theta-Al2O3, +3.6% [100] uniaxial strain / GGA-PBEsol / volume 9.6 Å³ per atom [expt.: unstrained Al2O3 (C2/m): volume = 9.37 Å³/atom (diffraction)]
K4Ca4AsP3 in P-1, triclinic / HSE / volume 32.0 Å³ per atom
Mg2ZrTiO6 in R3, rhombohedral / rigid-ion Morse (force field) / volume 11.0 Å³ per atom
Au9Li in Pmmm, orthorhombic / GGA-PBEsol / volume 16.7 Å³ per atom
AuIn2SnBi in P3m1, trigonal, +1.5% (0001) biaxial strain / BLYP / volume 32.5 Å³ per atom
Ba3IrO6 in C2/m, monoclinic, +2.4% (010) biaxial strain / GGA-PBEsol / volume 16.8 Å³ per atom
CuInSeS in P-4 / PET-MAD-S 1.6 (machine-learned potential) / volume 22.8 Å³ per atom
AgCu2AsSe3S in Cm / GGA-PBEsol / volume 21.4 Å³ per atom
In2Si2O7 in C2/m, monoclinic, +2% [001] uniaxial strain / MACE-MPA-0 (machine-learned potential) / volume 12.5 Å³ per atom [expt.: unstrained In2Si2O7 (C2/m): volume = 11.89 Å³/atom (300 K, diffraction)]
μ-Mo6Co7, +0.8% [0001] uniaxial strain / SevenNet-0 (machine-learned potential) / volume 12.8 Å³ per atom [expt.: unstrained Mo6Co7 (R-3m): volume = 12.90 Å³/atom (diffraction)]
Sc2Ti3N4 in P-3m1, trigonal, +2% (0001) biaxial strain / optPBE-vdW / volume 11.8 Å³ per atom
C7H4BrNSe in P21, monoclinic / SevenNet-0+D3(BJ) (machine-learned potential) / volume 12.5 Å³ per atom
MgGeP2 in Fdd2, orthorhombic / PET-OMat-S (machine-learned potential) / volume 22.6 Å³ per atom
Ba2Ir2Al7Cd in P2/m, monoclinic / r²SCAN / volume 22.4 Å³ per atom
Cr2CoGe in P4/mmm, tetragonal / r²SCAN / volume 11.5 Å³ per atom
Hf2TiSiO8 in Cmm2, orthorhombic, -1% (001) biaxial strain / SevenNet-0 (machine-learned potential) / volume 10.9 Å³ per atom
Ba2ZnF6 in I4/mmm, -1% biaxial strain in the (110) plane / PET-OMAD-S+D3(BJ) (machine-learned potential) / volume 14.4 Å³ per atom
Gd2AuAs3 in Pnma / PBE+U / volume 23.1 Å³ per atom
Fe2PtNi5 in Cmmm, orthorhombic, +0.5% (001) biaxial strain / CHGNet 0.3.0 (machine-learned potential) / volume 11.6 Å³ per atom
LaMnSbO6 in P312, trigonal, -2% (0001) biaxial strain / r²SCAN+rVV10 / volume 12.8 Å³ per atom
orthorhombic tridymite (SiO2) in C2221, orthorhombic / GGA-PBEsol / volume 15.3 Å³ per atom [expt.: volume = 15.08 Å³/atom (diffraction)]
LaNi2Sb2 in I4/mmm, tetragonal / BEEF-vdW / volume 21.2 Å³ per atom
NiIr2Se4 in C2/m, monoclinic, -1.6% [001] uniaxial strain / PET-OMat-S (machine-learned potential) / volume 18.6 Å³ per atom
HgMoF6 in P63/mmc, hexagonal / r²SCAN / volume 18.1 Å³ per atom